First-principles data

At the r2SCAN level, PtSe2 (Cmcm) shows a resistivity × MFP, worst axis of 168 ×10⁻¹⁶ Ω m².
According to r2SCAN with spin–orbit coupling, C<sub>20</sub>H<sub>18</sub>N<sub>2</sub>O<sub>2</sub>S<sub>2</sub> (P-1) has a valence-band spin splitting Δ<sub>v</sub> of 0.00 meV, a spin-splitting parameter α of the valence band of 0.00 eV Å, a CB spin splitting of 0.00 meV and a spin-splitting parameter α of the conduction band of 0.00 eV Å.
According to r2SCAN+rVV10, C<sub>18</sub>H<sub>20</sub>O<sub>4</sub> (P-1) has an electron density-of-states effective mass of 1.7 m_0, an effective density of states for electrons at T = 300 K of 5.5e+19 cm^-3, an E<sub>CB2</sub> − E<sub>CB1</sub> of 0.21 eV, an effective mass of holes of 4.2 m_0, a valence-band density-of-states effective mass of 7.8 m_0 and an effective DOS N<sub>v</sub> (T = 300 K) of 5.5e+20 cm^-3.
According to r2SCAN+rVV10, MnP<sub>2</sub>S<sub>8</sub> (P-1) has an average volume of manganese atoms by Bader partitioning of 9.3 Å³, an average volume of phosphorus atoms by Bader partitioning of 10.1 Å³ and an average volume of sulfur atoms by Bader partitioning of 26.6 Å³.
According to r2SCAN+rVV10, HfUS<sub>4</sub> (Imma) has a magnetic moment of 0.3 μB per atom.
At the r2SCAN level, GaZn<sub>11</sub>Zr (C2/m) shows an Im ε<sub>inter</sub> at ħω = 0.5 eV of 43, an Im ε<sub>inter</sub> at ħω = 0.75 eV of 31, an Im ε<sub>inter</sub> at ħω = 1 eV of 31, an Im ε<sub>inter</sub> at ħω = 1.25 eV of 32, an Im ε<sub>inter</sub> at ħω = 1.5 eV of 35 and an Im ε<sub>inter</sub> at ħω = 2 eV of 36.
According to r2SCAN, CuC2N8·H2O (C2/c) has a copper 3d occupation number per atom of 9.3, a mean energy of the filled copper 3d states measured from the valence band edge of -2.06 eV, a carbon 2p occupation number per atom of 2.3, a mean energy of the filled carbon 2p states measured from the valence band edge of -5.96 eV, an oxygen 2p occupation number per atom of 5.0 and a mean energy of the filled oxygen 2p states measured from the valence band edge of -4.43 eV.
According to r2SCAN+U, Fe<sub>4</sub>YLa<sub>3</sub>O<sub>12</sub> (Pm) has an average volume of lanthanum atoms by Bader partitioning of 17.3 Å³, an average volume of yttrium atoms by Bader partitioning of 12.6 Å³, an average volume of iron atoms by Bader partitioning of 7.3 Å³ and an average volume of oxygen atoms by Bader partitioning of 12.2 Å³.
At the r2SCAN+rVV10 level, In<sub>2</sub>MgS<sub>4</sub> (P-1) shows an indium 5s occupation number per atom of 0.9, a mean energy of the filled indium 5s states measured from the valence band edge of -5.97 eV, an indium 5p occupation number per atom of 1.5, a sulfur 3p occupation number per atom of 4.8 and a mean energy of the filled sulfur 3p states measured from the valence band edge of -1.86 eV.
At the r2SCAN+rVV10 level, Bi<sub>2</sub>PbCs<sub>3</sub> (Ibam) shows a ⟨q<sub>Bader</sub>⟩(Cs) of 0.67 e, a ⟨q<sub>Bader</sub>⟩(Pb) of 0.11 e and a ⟨q<sub>Bader</sub>⟩(Bi) of -1.05 e.
According to r2SCAN+rVV10, YBa<sub>2</sub>Sb<sub>2</sub> (Ibam) has a compression modulus of 33 GPa.
At the r2SCAN level, MnSr<sub>3</sub>N<sub>3</sub> (Cmcm) shows a shear modulus of 41.3 GPa, a Young's modulus of elasticity of 105 GPa, a Poisson's ratio σ of 0.27, a D<sub>calc</sub> of 4.77 g/cc, an inverse volume compressibility of 77.4 GPa and a universal anisotropic index of 0.35.
According to r2SCAN+U, Nb<sub>2</sub>Fe<sub>4</sub>O<sub>9</sub> (Cc) has an elastic stiffness C46 of 0.2 GPa.
At the r2SCAN level, Fe4GaSb12 (Im-3) shows a magnetic moment of 0.0 μB per atom.
According to r2SCAN shifted to the HSE06 gap, CaB<sub>2</sub>S<sub>4</sub> (R-3) has a direct absorption onset at α = 1 μm⁻¹ of 3.82 eV, a theoretical absorption onset relative to the band gap of 0.00 eV, a direct absorption onset at α = 10 μm⁻¹ of 3.97 eV, a direct absorption coefficient at 589 nm of 0.00 per μm and a η<sub>max</sub> of an ideal 0.5 μm thick solar cell (direct transitions only) of 0.2 %.
At the r2SCAN level, ZnIr<sub>4</sub>Sr<sub>2</sub>Ge<sub>3</sub> (P-4m2) shows a resistivity × MFP, worst axis of 31.1 ×10⁻¹⁶ Ω m².
At the r2SCAN level, YMgAgCd (F-43m) shows an Im ε<sub>inter</sub> at ħω = 3 eV of 15 and an Im ε<sub>inter</sub> at ħω = 5 eV of 6.4.
According to r2SCAN, PtNiMnV (Pmmm) has a size of the Mn NMR quadrupolar coupling C<sub>Q</sub> of 12.3 MHz, a highest pure quadrupole resonance frequency of manganese of 3.66 MHz, a Ni-site V<sub>zz</sub> of -0.74 ×10²¹ V/m², a quadrupole asymmetry parameter for nickel of 0.94, a size of the Ni NMR quadrupolar coupling C<sub>Q</sub> of 2.91 MHz and a highest pure quadrupole resonance frequency of nickel of 1.66 MHz.
According to r2SCAN, Bi<sub>2</sub>PbF<sub>8</sub> (C2/m) has a ΔE<sub>f</sub> of -2.6 eV atom⁻¹.
At the r2SCAN level, La2SiN3 (Cmce) shows a lanthanum 5d density of states at the Fermi energy per eV per lanthanum atom of 0.64, a lanthanum 4f density of states at the Fermi energy per eV per lanthanum atom of 0.14, a silicon 3p density of states at the Fermi energy per eV per silicon atom of 0.031 and a nitrogen 2p density of states at the Fermi energy per eV per nitrogen atom of 0.063.
At the r2SCAN level, Ti2Cr4Al3C3 (C2/c) shows an elastic stiffness C46 of 0.4 GPa.
At the r2SCAN level, Cs<sub>2</sub>CaTe<sub>2</sub>O<sub>6</sub> (R-3m) shows a hole effective mass m<sub>h</sub>* in the (001) plane of 16 m_0 and an effective mass of holes in the c direction of 1.9 m_0.
At the HSE06 level, WNiO<sub>4</sub> (P2/c) shows a theoretical direct band gap of 4.11 eV and a theoretical electronic band gap E<sub>g</sub> with SOC included of 3.96 eV. Measurements on WNiO4 (P2/c) find an optical gap of 3.0 eV (from a Tauc plot that assumes an indirect gap, at room temperature, by optical absorption, on a platelet of compacted powder). Measurements on WNiO4 (P2/c) find a smallest direct gap of 3.0 eV (nanostructure, UV-Vis-NIR absorbance).
At the r2SCAN level, the 99Ru Mössbauer spectrum of RhRuHfSc (F-43m) shows a Ru isomer shift relative to Ru metal of -0.12 mm/s and a nuclear quadrupole coupling constant of ruthenium of 0.00 mm/s.